Calculated properties

| formula | symmetry | case | lab value | functional | remark | result |
|---|---|---|---|---|---|---|
| CdFe$_4$Mn$_2$Pb | R-3m | - | - | DFT-PBE | - | net magnetic moment μ 1.85 μB per atom |
| NNbTa | Cm | +3% biaxial strain in the (001) plane | - | DFT-PBEsol | - | V/N 13.6 Å³ per atom |
| Fe2PtPdNi4 | Amm2 | -1.5% uniaxial strain along [001] | - | EAM (force field) | - | energy relative to the unstrained structure 0.636 meV atom⁻¹; uniaxial stress (tension positive) -1.106 GPa |
| D022 Al$_3$Mo | - | - | - | DFT-PBEsol | - | calculated density 4.946 g/cm3; mean nearest-neighbor separation 2.670 Å; length of lattice vector a 3.776 Å; lattice constant c 8.331 Å; average distance from the Mo site to its 12 nearest neighbors 2.764 Å |
| Ge5Si3 | P3m1 | +3.6% uniaxial strain along [1-100] | - | Tersoff (force field) | - | energy relative to the unstrained structure 12.22 meV atom⁻¹; uniaxial stress (tension positive) 5.030 GPa |
| ordered CaZr$_{0.5}$Ti$_{0.5}$O$_3$ | Amm2 | on the lattice of Sr2ZrTiO6 | - | WC | doubtful | hole effective mass (harmonic mean over directions) 1.610 mₑ |
| manganese sulfide | Cmc2$_1$ | -1% uniaxial strain along [001] | unstrained MnS (α, cubic, Fm-3m): density 4 g/cm³ (298 K) | DFT-PBEsol | - | length of lattice vector a 3.825 Å; lattice constant b 6.457 Å; lattice constant c 6.258 Å; calculated density 3.739 g/cm3; mean nearest-neighbor separation 2.316 Å; minimum first-shell distance around Mn 2.316 Å |
| Be$_3$MgS$_2$Te$_2$ | R3m | - | - | MACE-MPA-0 (machine-learned potential) | - | single-crystal elastic constant C44 27.22 GPa |
| O$_5$SbTa | I4mm | - | - | SevenNet-l3i5 (machine-learned potential) | - | V/N 18.9 Å³ per atom |
| bismuth scandate | Pmm2 | - | BiScO3 (C2): volume 13.73 Å³/atom (diffraction) | MACE-MPA-0 (machine-learned potential) | - | V/N 15.7 Å³ per atom |
| Cs2HgO2 | I4/mmm | +1% biaxial strain in the (001) plane | unstrained Cs2HgO2 (I4/mmm): volume 27.46 Å³/atom (diffraction) | PET-MAD-S 1.6 (machine-learned potential) | - | V/N 28.8 Å³ per atom |
| W3Mo2C5 | Cm | -0.75% biaxial strain in the (100) plane | - | DFT-PBEsol | - | first-shell Mo bond distance (max.) 2.199 Å; ε$_{zz}$ (z normal to the (100) plane) 0.451 % |
| B20 cobalt monosilicide | P2$_1$3 | - | - | DFT (LDA) | - | V/N 10.3 Å³ per atom |
| Co$_2$NiRu$_3$ | P-3m1 | - | - | DFT-PBEsol | - | V/N 12.0 Å³ per atom |
| AsIn$_3$PSb | Imm2 | - | - | rev-vdW-DF2 | - | wavenumber of the lowest-lying optical phonon at the Brillouin zone centre (negative if imaginary) 28.52 cm^-1 |
| ordered Sn$_{0.5}$Si$_{0.5}$O$_2$ | Cmmm | +1% uniaxial strain along [100] | - | HSE06@PBE | - | calculated band gap E$_g$ 3.57 eV |